Formula & Space group & System & lab value & Functional & Remark & Computed band-gap energy [eV] \\
\hline
NiK$_{4}$O$_{4}$ & C2/m & spins ferromagnetic & - & r2SCAN & doubtful & 0.15 \\
CdBe$_{4}$Se$_{2}$Te$_{3}$ & R3m & - & - & HSE06 & - & 2.77 \\
Mo$_{8}$W$_{2}$Nb & C2/m & - & - & HSE03 & - & 0.00 \\
PtPdAgIn & Pmmm & - & - & r²SCAN+rVV10 & - & 0.00 \\
Cr$_{2}$SrKRbO$_{8}$ & R3m & - & - & HSE06 & - & 4.49 \\
RbLiHgTe2 & I-4m2 & on the lattice of CsLiHgTe2 & - & HSE06 & - & 1.39 \\
MoLa$_{2}$O$_{6}$ & I$\bar{4}$2m & at 3 GPa & MoLa2O6 (I-42m) at ambient pressure: band gap = 3.65 eV (powder, absorption edge from reflection spectrum) & HSE06 & - & 4.90 \\
C$_{10}$H$_{8}$BCl$_{2}$N$_{2}$ & P$\bar{1}$ & - & - & r²SCAN0 & - & 0.95 \\
RuMn$_{4}$Zr$_{5}$ & P4/mmm & - & - & LDA & - & 0.00 \\
ordered Ag$_{2}$Al$_{0.5}$Ga$_{0.5}$ & Pmc2$_{1}$ & - & - & HSEsol & - & 0.00 \\
PdZrGe & Pnma & - & - & HSE06 & - & 0.00 \\
CuAu$_{2}$Sb & P4/mmm & - & - & MS0 & - & 0.00 \\
Sc$_{3}$YO$_{6}$ & R$\bar{3}$ & - & - & r2SCAN & - & 4.69 \\
Ba$_{2}$GeSe$_{4}$ & P2$_{1}$/m & - & - & DD-r²SCANH & - & 2.84 \\
Al$_{8}$Pt$_{2}$Rh$_{3}$Ir$_{3}$ & Fmm2 & Fmm2 order with 71% unlike pairs & - & HSE06 & - & 0.00 \\
SrBaGeAs$_{2}$ & P2$_{1}$ & - & - & r2SCAN & - & 0.72 \\
In$_{2}$Ba$_{3}$O$_{6}$ & I4/mmm & -2.4% biaxial strain in the (001) plane & unstrained In2Ba3O6 (tetragonal, I4/mmm): band gap = 2.8 eV (powder) & HSE06 & - & 2.25 \\
Cu3CaTe4 & P-43m & - & - & PBEsol & - & 0.00 \\
ScLaSb & I4/mmm & - & - & r²SCAN+SOC & - & 0.00 \\
VTi$_{2}$ScO$_{6}$ & R3 & R3 order with 62% unlike pairs & - & PBEsol & - & 0.00 \\
La$_{2}$MgGeO$_{6}$ & R$\bar{3}$ & -3% biaxial strain in the (0001) plane & - & HSE06 & - & 5.86 \\
Zn$_{3}$Ni$_{4}$Fe & P4/mmm & +1% biaxial strain in the (001) plane & - & PBEsol & - & 0.00 \\
GaTlCl$_{6}$ & C2 & - & - & GW (G₀W₀@HSE06) & - & 4.92 \\
SrIn2SnO6 & R-3 & - & - & r²SCANh & - & 3.75 \\